With r2SCAN+rVV10, we obtain for Cu4Mg4LiGe4 in P-43m, #215 an energy width ΔE of the transparent range above the lowest plasmon resonance of 0.00 eV, a hyperbolic bandwidth of 0.00 eV, a C* of 37, a L* of 49, a color coordinate a* of 12 and a colour coordinate b* of -36.
Calculations on BiLiTe2O8 in C2/c, #15 (temperature: 300) with HSE06 hybrid DFT yield a lattice thermal conductivity along the c axis at room temperature (BTE, HSE06) of 3.87 W m⁻¹ K⁻¹.
Calculations on Nb2BS MAX phase (spin-orbit: if heavy) with r2SCAN meta-GGA yield a r2SCAN electron-phonon resistivity at room temperature in the lowest-resistivity direction, including any SOC correction of 17.19 micro-ohm cm, a resistivity along the most resistive direction divided by that along the least resistive (r²SCAN, any spin-orbit correction included) of 1.43, a ρph(77 K) from Ziman's resistivity formula of 2.07 micro-ohm cm, a temperature coefficient of the phonon-limited resistivity at room temperature (r2SCAN, with any spin-orbit correction) of 0.401 % per K, an electron transport relaxation time τtr at room temperature (Drude model, r2SCAN, incl. any SOC correction) of 10.5 fs and a plasma energy ħω_p calculated with r2SCAN, including any SOC shift of 4.95 eV.
With r2SCAN meta-GGA, we obtain for tetragonal pentavanadium trisilicide a shear modulus of 135 GPa and an E-modulus of 331 GPa. In experiments on it, the shear modulus is 101 GPa and the Young's modulus is 257 GPa (D8m).
Calculations on Sn2Sb in P-3m1, #164 with r2SCAN+rVV10 yield a theoretical band-gap energy of 0.00 eV.
Calculations on W2Pt2Ba5O15 in P321, #150 (ISPIN = 1) with r2SCAN meta-GGA yield an E_form of -2.37 eV/atom.
Calculations on InZn2SbO6 in R3, #146 (temperature: 300, bands: hse06, carriers: electrons, doping: 19) with derived from HSE06 and from r2SCAN's bands fitted to HSE06's (with spin-orbit coupling) yield a theoretical Eg (with SOC) of 3.11 eV.
Calculations on a triiron silicide(310) slab in Pm-3n, #223 with r2SCAN meta-GGA yield a surface energy of 2.30 J m-2.
Calculations on RbNbO3 in P4mm with r2SCAN meta-GGA yield an optical dielectric constant of 3.89, a min. optical phonon freq. (Γ point) of 114 cm^-1 and a maximum zone-center phonon frequency with LO-TO splitting of 914 cm^-1.
Calculations on B2 PtHf in Pm-3m, #221 with r2SCAN meta-GGA yield an E_form of -1.04 eV/atom. In the lab, PtHf (Cmcm) shows a formation enthalpy of -226 kJ/mol (experimental value quoted from Gachon et al.).
Calculations on Cd2Nb2O7 in Fd-3m (gap: HSE06, wavelength: 589, thickness: 500) with r2SCAN meta-GGA yield a theoretical Kane energy parameter of the lowest vertical band-to-band transition of 3.16 eV.
With r2SCAN meta-GGA, we obtain for NiMgB4 in Cmmm, #65 an E_form of -0.18 eV/atom.
Calculations on tetragonal yttrium oxide fluoride in P4/nmm, #129 with HSE06, with r2SCAN's spin-orbit correction yield a theoretical bandgap of the photodiode absorber of 6.64 eV.
With r2SCAN+U, we obtain for Gd2CuTiO6 in P21/c (remark: without LO-TO splitting) a highest-frequency Γ mode without LO–TO splitting of 695 cm^-1.
With vdW-DF-cx, we obtain for LaCa2Na5N2 in P-3m1, #164 an E_form of -0.55 eV/atom.
Calculations on chalcopyrite magnesium silicon nitride in I-42d, #122 with HSE06 hybrid DFT yield a theoretical band-gap energy of 4.74 eV. Measurements on MgSiN2 (Pna21) find a band gap of 5.6 eV (X-ray emission and absorption).
Calculations on ZnAg5Pd6 in P4/mmm, #123 with r2SCAN meta-GGA yield a mean atomic volume of 15.7 A^3/atom.
With r2SCAN+U, we obtain for V2O5 in C2/m a theoretical lowest direct bandgap of 2.05 eV. Measurements on V2O5 (Pmmn) find a smallest direct gap of 2.3 eV (powder, diffuse reflectance).
Calculations on TlInO2 in R-3m with r2SCAN+rVV10 yield a shear modulus of 43 GPa and an E-modulus of 114 GPa.
Calculations on NbTiSrTl5Se8 in Pc, #7 with HSE06 hybrid DFT yield a theoretical band-gap energy of 2.37 eV.
With r2SCAN meta-GGA, we obtain for Ru3TiO8 in Immm, #71 a theoretical band-gap energy of 0.00 eV.
With r2SCAN meta-GGA, we obtain for ScB12 in Fm-3m a shear modulus of 202 GPa and an E-modulus of 466 GPa.
Calculations on Sn11As4 in F-43m, #216 with r2SCAN+rVV10 yield a mean atomic volume of 32.7 A^3/atom.
With r2SCAN meta-GGA, we obtain for Sn3GeO8 in Cmmm, #65 a magnetization M of 0.00 Bohr magnetons per atom.